Benchmark for C10H7NO2 (P-1)

Volume
- expt.: 10.24 Å³/atom (193 K, diffraction)
- calculated, r2SCAN+rVV10: 9.54 Å³/atom